Task: estimate the DFT (r2SCAN) result for cubic LiSr2Ag [Fm-3m, No. 225].
Answer: atomic volume 32.6 Å3/atom

Q: What does DFT (r2SCAN) give for monoclinic NaCu4S4 [P2/m, No. 10]?
A: The atomic volume is 18.6 Å3/atom.

Q: What does DFT (r2SCAN) give for cubic Sr2CaTeO6 [Fm-3m, No. 225]?
A: The crystal density is 5.19 g/cc, the energy relative to competing phases is 45 meV atom⁻¹ and the cohesive energy E_c is 5.07 eV/atom.

Q: What does DFT-PBE give for orthorhombic nickel monophosphide [Pbca, No. 61]?
A: The magnetization M is 0.00 Bohr magnetons per atom.

Task: estimate the DFT (r2SCAN) result for tetragonal MgMn2N2 [P42/nmc, No. 137].
Answer: theoretical band gap E_g 0.79 eV

In the lab, NbN (P-6m2) shows a volume of 10.44 Å³/atom (diffraction).
Task: estimate the DFT (r2SCAN) result for WC-type NbN [P-6m2].
Answer: atomic volume 10.9 Å3/atom

Task: estimate the DFT (r2SCAN) result for orthorhombic CoNiP [Pnma, No. 62].
Answer: atomic volume 10.6 Å3/atom

As measured, GdAgS2 (P21) has a volume of 22.65 Å³/atom (diffraction).
Q: What does r2SCAN+rVV10 give for rhombohedral GdAgS2 [R-3m, No. 166]?
A: The atomic volume is 21.4 Å3/atom.

In the lab, UN (Fm-3m) shows a formation enthalpy of -290 kJ/mol (298.15 K).
Q: What does DFT (r2SCAN) give for UN [R-3m]?
A: The formation enthalpy is -1.52 eV/atom.

Q: What does DFT (r2SCAN) give for orthorhombic NaBS2O8 [P222, No. 16]?
A: The magnetization M is 0.00 Bohr magnetons per atom.

In the lab, FeO (rock salt, Fm-3m) shows a highest zone-centre phonon of 320 cm⁻¹ (inelastic neutron scattering).
Q: What does a learned potential, harmonic, on a structure that the potential relaxed and DFT didn't give for FeO [P-1]?
A: The lowest zone-center optical phonon frequency (MLIP, imaginary shown as negative) is 34 1/cm, the highest zone-centre mode wavenumber from an ML force field neglecting LO/TO splitting is 608 1/cm, the lowest phonon frequency at cell-doubling wavevectors from a machine-learning potential (negative if imaginary) is -74 1/cm, the most negative phonon frequency (MLIP, 0 if no imaginary modes) is -74 1/cm and the highest phonon frequency from a machine-learned interatomic potential is 630 1/cm.

Task: estimate the DFT-PBE result for tetragonal Sr2GaSbO6 [I4/m, No. 87].
Answer: atomic volume 12.7 Å3/atom

In the lab, Ag2BaGeSe4 (I222) shows a density of 5.687 g/cm³ (orthorhombic, calculated from X-ray cell).
Q: What does r2SCAN+rVV10 give for orthorhombic Ag2BaGeSe4 [I222, No. 23]?
A: The crystal density is 5.84 g/cc, the energy relative to competing phases is -22 meV atom⁻¹ and the cohesive energy E_c is 3.77 eV/atom.

Task: estimate the DFT (r2SCAN) result for hexagonal Ti5Ir3C [P63/mcm, No. 193].
Answer: atomic volume 14.3 Å3/atom

Experimentally, TiCl3 (P63/mcm) has a volume of 24.77 Å³/atom (diffraction).
Task: estimate the r2SCAN+U+rVV10 result for β-titanous chloride.
Answer: atomic volume 24.5 Å3/atom

Q: What does PBEsol against the same mixture give for rhombohedral Cs2Li5Zn2Cl11 [R3, No. 146] (compare: mixture)?
A: The PBEsol energy relative to the mixture of competing phases is 32 meV atom⁻¹.

Task: estimate the DFT (r2SCAN) result for CsTlAl2O4 [C2].
Answer: crystal density 5.70 g/cc, energy relative to competing phases 3 meV atom⁻¹ and cohesive energy E_c 5.21 eV/atom

Q: What does hybrid DFT (HSE06) give for W3Se4Br4 [P3m1]?
A: The theoretical min. direct gap is 1.54 eV.

Q: What does DFT (r2SCAN) give for orthorhombic ThCoB4 [Cmmm, No. 65]?
A: The atomic volume is 10.6 Å3/atom.

Task: estimate the DFT (r2SCAN) result for rhombohedral LiCrTc2O6 [R3, No. 146].
Answer: formation enthalpy -1.93 eV/atom

Task: estimate the DFT (r2SCAN) result for LiCuS [Fddd].
Answer: formation enthalpy -0.84 eV/atom

Task: estimate the DFT (r2SCAN) result for tetragonal Cs2HgF2 [P4/nmm, No. 129].
Answer: atomic volume 28.6 Å3/atom

Task: estimate the DFT (r2SCAN) result for orthorhombic Cu3Co3O8 [Pmm2, No. 25].
Answer: highest magnetic moment on any atom 2.45 Bohr magnetons, saturation magnetisation μ_0M_s 0.09 T, absolute DOS spin polarization at E_F 17 % and FM stabilisation energy against the most favourable competing order -41 meV per magnetic atom

Task: estimate the rev-vdW-DF2 result for monoclinic Mg(OH)2·H2O [C2, No. 5].
Answer: atomic volume 8.2 Å3/atom

In experiments on Mo5SiB2 (I4/mcm), the band gap is 0 eV (a metal, no gap).
Q: What does DFT (r2SCAN) give for molybdenum borosilicide (T2) (spin-unpolarized)?
A: The theoretical band gap E_g is 0.00 eV.

Task: estimate the DFT-PBE result for trigonal CaY2Ni3Sb3 [P3m1, No. 156].
Answer: crystal density 6.43 g/cc, energy relative to competing phases 42 meV atom⁻¹, cohesive energy E_c 4.41 eV/atom and electronic density of states at the Fermi level N(E_F) 0.40 per eV per atom

Task: estimate the r2SCAN+U result for cubic magnesium molybdate [F-43m, No. 216].
Answer: crystal density 1.97 g/cc and energy relative to competing phases 68 meV atom⁻¹

Q: What does r2SCAN+rVV10 give for orthorhombic Zn2NBr [Pna21, No. 33]?
A: The atomic volume is 17.6 Å3/atom.

Q: What does hybrid DFT (HSE06) give for Sr3Lu2O2F8 [I4/mmm]?
A: The theoretical band gap E_g is 6.01 eV.

Q: What does DFT (r2SCAN) give for triclinic ordered W0.25Mo0.75O2 [P1, No. 1]?
A: The highest magnetic moment on any atom is 0.38 Bohr magnetons, the saturation magnetisation μ_0M_s is 0.01 T, the absolute DOS spin polarization at E_F is 33 % and the FM stabilisation energy against the most favourable competing order is -6 meV per magnetic atom.

Q: What does DFT (r2SCAN) give for tetragonal Mg3Ag8Ga5 [I4/mmm, No. 139] (spin-unpolarized)?
A: The formation enthalpy is -0.05 eV/atom.

Q: What does DFT-PBE give for orthorhombic HfTa4Ge3B [Cmcm, No. 63]?
A: The formation enthalpy is -0.54 eV/atom.